First-principles data

r2SCAN run on NiPt₆Si [#225] finished: mass per unit volume = 18.06 g/cm3, cohesive energy per atom = 5.64 eV/atom, density of states at the Fermi level = 0.79 per eV per atom
r2SCAN+rVV10 run on CoSe₈Sn₃ [#164] finished: ΔEf = -0.37 eV/atom
r2SCAN+rVV10 run on H₆O₁₀S₂Sr [#147] finished: ΔEf = -1.59 eV/atom
G0W0 with spin-orbit coupling run on hexagonal F₆K₂Si [#186] finished: calculated E_gap = 12.76 eV [lab value: F6K2Si (Fm-3m): optical gap = 9.6 eV (powder, 7.3 K, exciton peak in synchrotron VUV luminescence excitation spectrum)]
r2SCAN run on NaNbO₂ [#194] finished: calculated smallest valence-to-conduction band separation at the same k-point = 1.84 eV
r2SCAN run on PrSi2 [I41/amd] finished: mass per unit volume = 5.16 g/cm3, decomposition energy (negative if stable) = 10 meV atom⁻¹, density of states at the Fermi level = 0.44 per eV per atom [lab value: density = 5.46 g/cm³ (tetragonal, 298 K)]
r2SCAN run on H₄La₂O₂Pt [#64] finished: mass per unit volume = 7.53 g/cm3, cohesive energy per atom = 4.98 eV/atom
the Bethe-Salpeter equation (on r2SCAN's bands) run on CLi₂O₃ [#36] finished: lowest singlet exciton binding energy from the Bethe–Salpeter equation = 3.542 eV, E(first bright exciton) − E(S1) = 2111 meV, total oscillator strength of the lowest bright exciton = 0.87 per nm³, polarization-maximized oscillator strength of the lowest bright excitonic transition = 2.6 per nm³, ΔEST = 276.8 meV